Compound & Space group & Theory & Result & lab value \\
\hline
Pb3Bi(PO4)3 & Cc, no. 9 & LAK & cell parameter a 10.525 Å; b 14.855 Å; unit cell dimension c 9.102 Å; unit-cell angle β 125.25 deg & - \\
full-Heusler Ni2ZrSn & - & PBEsol & cell parameter a 6.228 Å & a = 6.27 Å (MnCu2Al type (Heusler), X-ray powder diffraction) \\
NaCl-type thulium monoarsenide & - & optB88-vdW & cell parameter a 5.725 Å & a = 5.719 Å (NaCl structure) \\
thallium gallium ditelluride (TlGaTe2) & I4/mcm, no. 140 & rev-vdW-DF2 & cell parameter a 8.469 Å; unit cell dimension c 6.889 Å & a = 8.429 Å \\